Simulation summary

DFT-r2SCAN run on indium(III) nitride (InN), (10-10) surface plane, 15.5 Å film finished: ionisation energy = 5.23 eV
DFT-PBE run on titanium (Ti), (11-20)-oriented film, about 7 Å thick, with Al for the outermost Ti finished: vacuum work function = 4.40 eV
DFT-r2SCAN run on hexagonal lanthanum(III) oxide, (11-20) surface plane, 7.8 Å film finished: electron affinity χ = 0.93 eV; vs expt.: La2O3 (P-3m1): electron affinity 1.9 eV
PET-OMat-S (machine-learned potential) run on GeNiSi in F-43m, (110) surface plane, 5.9 Å film finished: surface energy per unit area = 1.00 J m-2
DFT-PBEsol run on Fe2AlO4 spinel in Fd-3m finished: max. atomic spin moment m_s = 3.648 Bohr magnetons
MACE-MPA-0 (machine-learned potential) run on ordered Ge1.5Si5.5C in Cm finished: volume = 18.0 Å³ per atom
PET-OMAD-S+D3(BJ) (machine-learned potential) run on W2MoSi6 in C222 finished: lowest optical-branch frequency at the BZ center (negative for an imaginary mode) = 151.4 cm-1
DFT-PBE run on MnCaSi in P4/nmm finished: volume = 20.0 Å³ per atom; vs expt.: volume 20.81 Å³/atom (diffraction)
DFT-r2SCAN run on NbTa5N6 in Pm, neutral N-site vacancy (V_N) (site 1 of 6), 24-atom cell finished: average outward movement of the atoms coordinating the defect site = -0.006 angstrom, greatest distance moved by any host atom = 0.081 angstrom
DFT-r2SCAN run on Ta2VC3 in Immm, (001) surface, 18.6 Å film finished: DOS within ~0.2 eV of E_F = 0.486 states/eV per atom
LAK run on Ti4AlGeC2 in P-6m2, neutral Al-on-Ge antisite, under -1.2% of biaxial strain in the (0001) plane (on the ordered crystal's own axes), 32-atom cell, from the pure elements (remark: doubtful: it includes the strain energy of another functional's geometry) finished: formation energy = 0.08 eV
DFT-PBEsol run on NiSi2 in Fm-3m, (111) surface, 12.6 Å film finished: vacuum work function = 4.65 eV; vs expt.: NiSi2 (Fm-3m): work function 5.03 eV
DFT-r2SCAN run on NbVO4 in F222 finished: computed bandgap energy = 0.00 eV
DFT-PBE run on SnHfPb2O6 in P4mm finished: computed bandgap energy = 2.43 eV
PET-MAD-S 1.6 (machine-learned potential) run on GST124 (GeSb2Te4) in R-3m, Mg on the Sb site (Mg_Sb), 1 in 8 finished: energy of substitution = -1.17 eV
DFT (LDA) run on BiSbS3, sheet finished: ionisation energy = 5.95 eV
DFT-r2SCAN run on Mg4SnPbO8 in F-43m finished: computed bandgap energy = 1.44 eV
rev-vdW-DF2 run on alpha-tin(II) selenide in Pnma finished: volume = 27.2 Å³ per atom; vs expt.: SnSe (Fm-3m): volume 27.27 Å³/atom (diffraction)
PBE+D3(BJ) run on TiZrS2Se2 in P-3m1, neutral interstitial H (H_i), 24-atom cell (remark: doubtful) finished: DOS within ~0.4 eV of E_F = 0.255 states/eV per atom
HSE06@PBE run on lithium arsenide (Li3As) in P6/mmm, (11-20) surface plane, 4.5 Å film finished: electron affinity χ = 2.19 eV
DFT-r2SCAN run on CdBaNa2Sb2 in Pmc21 finished: θ_D from the mean sound velocity = 182.9 K
r2SCAN+SOC run on WTi3CN in Imm2 (remark: doubtful: it includes the strain energy of another functional's geometry) finished: E_form = -0.91 eV atom⁻¹
SevenNet-0 (machine-learned potential) run on SnSe2O6 in P21/c finished: volume = 16.1 Å³ per atom
DFT-PBE run on zinc silicon nitride (ZnSiN2) in P3m1, (11-20) surface plane, 4.6 Å film finished: electron affinity χ = 4.47 eV